Ag2 Mg1 Si1 Te4 (space group Pmn21, #31)
functional: r2SCAN meta-GGA
mass per unit volume: 5.17 g/cm^3
formation energy with respect to competing phases: 7 meV/atom
cohesive energy: 2.99 eV per atom

TaMo2S6 (space group P63/mcm)
functional: r²SCAN with the coupling to phonons
r2SCAN Sommerfeld coefficient: 11.27 mJ/(mol K²)

As1 S1 Ta1 Zr1 (space group P3m1, #156), (10-13) slab
functional: r²SCAN+rVV10
surface energy: 2.13 J m⁻²

Ga12 K4 P6 Sb4 Zn1 (space group I-43m, #217)
functional: HSE06 hybrid DFT
calculated min. direct gap: 1.73 eV

gallium sesquisulfide (Ga2S3) (space group Cmc21, #36)
functional: r2SCAN meta-GGA
mean atomic volume: 22.2 Å^3/atom
measured: Ga2S3 (Cc): volume 21.34 Å³/atom (294 K, diffraction)

C3 Sc1 W2 (space group P63/mmc, #194)
functional: GGA-PBEsol
magnetic moment per atom: 0.00 μB per atom

Zr2Al5Si (space group P-4m2)
functional: r2SCAN meta-GGA
mass per unit volume: 4.24 g/cm^3
formation energy with respect to competing phases: 17 meV/atom
cohesive energy: 4.75 eV per atom
DOS(EF): 0.20 per eV per atom

As4 Ga2 Ge1 Zn1 (space group I-42m, #121)
functional: r²SCAN+rVV10
bulk modulus K: 74 GPa

Cu1 Gd1 O2 (space group P63/mmc, #194)
functional: HSE06 hybrid DFT
calculated electronic band gap: 3.92 eV

C4 Ca1 La1 (space group I41/amd, #141)
functional: r²SCAN, from the optical spectrum
intraband plasma frequency: 3.61 eV

PbTiWO6 (space group P21/c)
functional: r2SCAN meta-GGA
G: 58 GPa
Young's modulus: 149 GPa

Al1 Ho2 (space group Pnma, #62)
functional: r2SCAN meta-GGA
remark: 4f moments left out
magnetic moment per atom: 0.00 μB per atom

Be1 Cd2 Hg1 Te4 (space group P-4m2, #115), carriers: holes
functional: a thermal average over PBEsol's bands (fitted to HSE06's, with spin-orbit coupling)
conductivity effective mass of holes from the HSE06 band structure: 0.304 m_e

B12 Ta5 (space group R-3m, #166)
functional: r2SCAN meta-GGA
r2SCAN resistivity of a square wire of width 8 nm at 300 K: 34.6 uOhm cm

Fe1 Ni1 Si4 (space group P4/mmm, #123)
functional: linear response in r²SCAN
total EPC strength: 0.44

B4 La1 W1 (space group Pbam, #55), temperature: 300, mass of: B, mass: 30.0
functional: Boltzmann equation in the hybrid HSE06, with B's mass set to 30
κC/(κP + κC) at T = 300 K (phonon BTE, HSE06, mass substitution on one element): 1.10 %
4ph share of the total scattering rate of heat-carrying phonons at 300 K (HSE06 phonon BTE, mass substitution on one element): 1.3 %
phonon mean free path at 50% cumulative lattice thermal conductivity at 300 K (BTE, HSE06, one element's mass changed): 127.7 nm
κL along a at 300 K (HSE06 BTE, one element's mass changed): 17.49 W/(m·K)
κL along b at 300 K (BTE, HSE06, one element's mass modified): 14.62 W/(m·K)
κph parallel to c at 300 K from the Peierls–Boltzmann equation at the HSE06 level, with one element assigned a different mass: 26.99 W/(m·K)

Al1 Ge1 Re1 (space group P4/nmm, #129)
functional: r2SCAN meta-GGA
frequency increase Δω of the highest Raman mode on a linear contraction of 1%: 17.2 1/cm

Cu2 Pd1 Te3 (space group P63/mmc, #194), (0001) slab
functional: r2SCAN meta-GGA
surface energy: 0.09 J m⁻²

BaYSbS4 (space group Pnma)
functional: HSEsol
mean atomic volume: 25.4 Å^3/atom

Y2TeI2 (space group R-3m)
functional: r²SCAN, from the optical spectrum
intraband plasma frequency: 3.10 eV

MgZn2-type ScTc2
functional: GGA-PBEsol
electron-phonon resistivity at 300 K: 73.9 uOhm cm

Pr2ZnSn4 (space group Pnma)
functional: r2SCAN meta-GGA
mean interband contribution to Im ε between 800 and 2500 nm: 43.2
spectrally averaged (700–1350 nm) volume-normalised absorption of a small nanosphere in water: 4.3 μm² per μm³
spectrally averaged (400–700 nm) volume-normalised absorption of a small nanosphere in water: 13.8 μm² per μm³

CaMg2BiP (space group P3m1), temperature: 300, grain: 50
functional: Boltzmann equation in PET-MAD, on a structure that the potential relaxed and DFT didn't
average lattice thermal conductivity at 300 K for a grain size of 50 nm (BTE, machine-learning potential): 1.52 W/(m·K)

ordered TcGa0.5Al0.5Ge (space group P4mm, #99)
functional: r2SCAN meta-GGA
heat of formation: -0.36 eV per atom

Co2 Sb1 V1 (space group Fm-3m, #225)
functional: r2SCAN meta-GGA
heat of formation: -0.04 eV per atom

Ag3 Mn1 (space group P4/mmm, #123)
functional: r2SCAN meta-GGA
mass per unit volume: 9.30 g/cm^3
formation energy with respect to competing phases: 38 meV/atom
cohesive energy: 2.93 eV per atom
DOS(EF): 0.30 per eV per atom

Al6 Hf1 Ta1 (space group I4mm, #107), (110) slab
functional: r2SCAN meta-GGA
surface energy: 1.70 J m⁻²

Co2 Cs1 S2 (space group I4/mmm, #139)
functional: r2SCAN meta-GGA
G: 30 GPa
Young's modulus: 75 GPa

Mo3 N4 Ti1 (space group P-6m2, #187)
functional: HSE06 hybrid DFT
calculated electronic band gap: 0.00 eV

B2 Mo1 O6 Sc1 (space group R-3, #148)
functional: r²SCAN+U
G: 84 GPa
Young's modulus: 218 GPa

YHS (space group P63/mmc)
functional: r²SCANh
heat of formation: -1.80 eV per atom

Fe3 Ho2 Si5 (space group P4/mnc, #128)
functional: r2SCAN meta-GGA
bulk modulus K: 140 GPa